At the DFT (PBE) level, trigonal Os9Cu [P-3m1] shows an average volume per atom of 14.1 Å³ per atom.

At the r2SCAN meta-GGA level, tetragonal MgHf2Ge2 [P4/mbm] (spin-restricted) shows an average volume per atom of 18.6 Å³ per atom.

According to r2SCAN+rVV10, RhTe3 [P21/c] has an average volume per atom of 25.3 Å³ per atom.

According to r2SCAN+rVV10, trigonal LiBe2PCl2 [P-3m1] has an average volume per atom of 15.6 Å³ per atom.

Experimentally, Te2O5 (P21) has a volume of 13.85 Å³/atom (diffraction). According to r2SCAN meta-GGA, Te2O5 [P21] has an average volume per atom of 14.2 Å³ per atom.

At the r2SCANh level, Ca2Sn2Ge3O12 [I41/acd] shows an average volume per atom of 12.7 Å³ per atom.

According to r2SCAN meta-GGA, orthorhombic Na2W2Mo2O13 [Fmm2] has an average volume per atom of 12.7 Å³ per atom.

At the r2SCAN meta-GGA level, cubic Mg3Ag [Pm-3n] shows an average volume per atom of 20.2 Å³ per atom.

At the HSE06 hybrid DFT level, CsSc(SeO4)2 [P-3] shows an average volume per atom of 18.5 Å³ per atom.

According to DFT-LDA, tetragonal MgMnSe2 [I-42d] has an average volume per atom of 23.6 Å³ per atom.

According to r2SCAN meta-GGA, hexagonal RbMg3Co2In6 [P6/mmm] has an average volume per atom of 22.5 Å³ per atom.

According to HSE06 hybrid DFT, tetragonal Li4SiO4 [P-421c] has an average volume per atom of 9.8 Å³ per atom.